DFT results

r2SCAN run on TaNbO5 in Pm (remark: without LO-TO splitting) finished: top zone-centre optical mode = 839 cm⁻¹
GLLB-SC run on SrGeO3 in R32, rhombohedral (remark: doubtful) finished: harmonic average of the effective mass of holes over crystal directions = 2.754 m_e
PBE run on VW4GeSi9 in I4mm, tetragonal finished: DOS within ~0.4 eV of EF = 0.225 states/eV per atom
PBEsol run on SrHfN2 in P4/nmm, tetragonal, at 20 GPa (remark: doubtful) finished: average electron effective mass = 0.25 m_e
MACE-MPA-0 (machine-learned potential) run on TiSiO4 in P321, trigonal (remark: without LO-TO splitting) finished: top zone-centre optical mode = 1123 cm⁻¹
PBEsol run on β-Cr2N in P-31m finished: DOS within ~0.2 eV of EF = 1.015 states/eV per atom
PET-MAD-S 1.6 (machine-learned potential) run on clinopyroxene-type LiVO3, +1.5% uniaxial strain along [001] finished: atomic volume = 11.7 Å³/atom
r2SCAN run on Na2WO4 in Fd-3m, -4.5% uniaxial strain along [111], other dimensions held (remark: doubtful) finished: harmonic average of the effective mass of holes over crystal directions = 3.226 m_e
MS2 run on SnSiGe2O8 in P-1, triclinic, +1% biaxial strain in the (001) plane finished: atomic volume = 9.8 Å³/atom
MACE-MPA-0 (machine-learned potential) run on In2Al4NSb5 in P3m1, trigonal finished: atomic volume = 28.6 Å³/atom
PBE run on argutite (GeO2), +1.5% biaxial strain in the (110) plane finished: atomic volume = 10.0 Å³/atom [observed: unstrained GeO2 (P42/mnm): volume = 9.23 Å³/atom (diffraction)]
LDA run on LiScZr2 in Pmm2, orthorhombic, at 6 GPa finished: theoretical electronic band gap = 0.00 eV
LDA run on Zr2SnGeO8 in Cmm2 finished: harmonic average of the effective mass of holes over crystal directions = 1.907 m_e
PBE run on NbMoTiVO8 in Cm (remark: doubtful: it includes the strain energy of another functional's geometry) finished: E_f = -2.44 eV atom⁻¹
PBE run on NaCuInS3 in Imm2, orthorhombic finished: unit-cell parameter a = 3.705 Å, lattice parameter b = 4.571 Å, cell length c = 14.37 Å, theoretical density = 4.061 g/cc, average nearest-neighbour interatomic distance = 2.430 Å
PBE run on ScGa2AlN4 in Pm, +1% uniaxial strain along [010] (remark: doubtful) finished: harmonic average of the effective mass of holes over crystal directions = 2.977 m_e
r2SCAN run on Ca4CI4 in I4/mmm, tetragonal finished: E_f = -1.19 eV atom⁻¹
r2SCAN+D3(BJ) run on NdAuSn in P63mc finished: net magnetic moment μ = 1.12 μB/atom
PW91+U run on SrFeCO2 in P4/mmm, tetragonal, -4.5% uniaxial strain along [001], other dimensions held finished: net magnetic moment μ = 0.40 μB/atom
PBEsol run on Cd2Ga3Al3 in P-4m2, tetragonal finished: E_f = 0.09 eV atom⁻¹
PBE run on alpha-MnTe in P63/mmc, hexagonal, +0.8% biaxial strain in the (0001) plane finished: atomic volume = 23.7 Å³/atom [observed: unstrained MnTe (P63/mmc): volume = 25.70 Å³/atom (300 K, diffraction)]
PBEsol run on ScInN2 in Pm, +3% uniaxial strain along [100], other dimensions held finished: applied uniaxial stress (σ > 0 for tension) = 10.18 GPa
SevenNet-0 (machine-learned potential) run on NiGaAs in F-43m finished: longitudinal acoustic velocity (polycrystalline average) = 4.025 km s⁻¹, transverse wave speed cT in a polycrystalline solid = 1.015 km s⁻¹, Debye temperature derived from elastic moduli = 137.2 K
GFN1-xTB (tight binding) run on Pb3Se2Te in C2/m, monoclinic, C2/m order finished: atomic volume = 27.3 Å³/atom